- Sc2RuN2O2 (space group P-6m2): MACE-MPA-0 (machine-learned potential) (remark: without LO-TO splitting) highest-frequency Γ mode without LO–TO splitting 541 1/cm
- tetragonal Ga₂LaO₆Y (space group #123): HSE06@PBE theoretical band-gap energy 4.74 eV
- tetragonal As₂Ga₄PSb (space group #121): PET-OMAD-S (machine-learned potential) bulk modulus 63 GPa
- monoclinic GeHf₃N₈Si₂ (space group #6): RPBE (remark: doubtful: it includes the strain energy of another functional's geometry) E_f -0.68 eV atom⁻¹
- rock-salt gallium(II) telluride: PBE+D3(BJ) theoretical band-gap energy 0.00 eV [measured: GaTe (C2/m): band gap 1.69 eV (298 K)]
- cubic BiI₆InK₂ (space group #225): PBEsol atomic volume 46.8 Å3/atom
- trigonal Mo₂Re₂SSe₇ (space group #156): PBE+D3(BJ) theoretical band-gap energy 0.00 eV
- trigonal Al₂As₃Ga (space group #156): GFN1-xTB (tight binding) atomic volume 22.4 Å3/atom
- GaAl2P3 (space group P3m1): PBE directional harmonic mean hole mass ⟨1/mh*⟩⁻¹ 0.347 m_0
- tetragonal C₂SiTi (space group #115): r2SCAN directional harmonic mean hole mass ⟨1/mh*⟩⁻¹ 1.237 m_0
- Pb3PSb (space group Pmm2): r2SCAN DOS near EF (about ±0.2 eV) 0.283 states/eV per atom
- SrHfSb2Te2 (space group P4mm): PBEsol cell parameter a 4.225 Å, unit-cell edge length c 9.280 Å, crystal density 7.668 g cm⁻³, average nearest-neighbor distance ⟨dNN⟩ 3.044 Å, shortest bond length from Sr to its first coordination sphere 3.252 Å, longest Sr–X distance (X = first-shell neighbor) 3.514 Å
- NbP (space group I41md): PBEsol (remark: without LO-TO splitting) highest-frequency Γ mode without LO–TO splitting 391 1/cm [measured: highest zone-centre phonon 389.2 cm⁻¹ (non-centrosymmetric body-centred tetragonal (NbAs type), single crystal, 300 K, polarized micro-Raman)]
- monoclinic PtS₂Se₂V (space group #12), +3% uniaxial strain parallel to [001]: PBE+D3(BJ) atomic volume 18.9 Å3/atom
- orthorhombic AlB₂InP₄ (space group #38), +1% uniaxial strain parallel to [001]: PET-MAD-S 1.6+D3(BJ) (machine-learned potential) (remark: without LO-TO splitting) highest-frequency Γ mode without LO–TO splitting 679 1/cm
- rhombohedral C₂N₃Nb₅ (space group #166): SevenNet-l3i5 (machine-learned potential) atomic volume 11.2 Å3/atom
- rhombohedral CdPbSSe (space group #160): PBE+rVV10L theoretical lowest direct band-gap energy E_dir 1.554 eV
- Se₃SnTeZr, ultrathin sheet: r2SCAN (remark: doubtful) DOS near EF (about ±0.2 eV) 0.151 states/eV per atom
- VMn (space group Pm-3m): PBEsol bulk modulus 265 GPa
- InGa3O6 (space group R3), +1% biaxial strain in the (0001) plane: PBEsol average electron effective mass 0.19 m_0
- O₄PbSn₃, ultrathin sheet, uniaxial strain of +1.6% in the sheet plane, transverse to the shortest primitive vector: rSCAN (remark: doubtful) electron affinity 2.74 eV
- hexagonal Cr₃Fe₃Sn₂ (space group #187), -2% uniaxial strain parallel to [0001]: vdW-DF-cx DOS near EF (about ±0.2 eV) 0.754 states/eV per atom, spin polarization near EF 17.87 %, maximum site-projected spin moment 2.115 μ_B
- rhombohedral CdMg₄S₄Te (space group #160): PBE crystal density 3.036 g cm⁻³, average nearest-neighbor distance ⟨dNN⟩ 2.515 Å, cell parameter a 4.157 Å, unit-cell edge length c 51.05 Å, Mg-site bond length averaged over the 4 nearest neighbours 2.518 Å
- rhombohedral ordered Mg₀.₂₅Zn₀.₇₅O (space group #160), -1% uniaxial strain parallel to [11̄00]: PBEsol ΔE vs. the undeformed cell 0.454 meV per atom, axial stress under uniaxial loading (tensile positive) -1.129 GPa